Crystal; Space group; System; Method; Result; experiment
orthorhombic SiO2; Ima2; (001)-plane biaxial strain: +2%; non-SCC DFTB (tight binding); V/N 17.5 Å3/atom; unstrained SiO2 (P3221): volume = 12.58 Å³/atom (298 K, diffraction)
MgZnO2; R-3m; -; GW (G0W0@PBE); calculated lowest direct band-gap energy E_dir 4.583 eV; MgZnO2 (alloy, P63mc): band gap = 4.5 eV (film)
monoclinic Al2Ga2P3As; Pm; uniaxially strained by -0.8% along [100]; DFT (PBEsol); "unit cell dimension a 6.343 Å; cell length b 3.891 Å; lattice parameter c 6.735 Å; calculated density 3.609 g/cm3; nearest-neighbor distance averaged over all atoms 2.368 Å; shortest bond length from Ga to its first coordination sphere 2.360 Å"; -
delta-H4NBr; -; -; DFT (LDA); V/N 9.7 Å3/atom; volume = 10.67 Å³/atom (diffraction)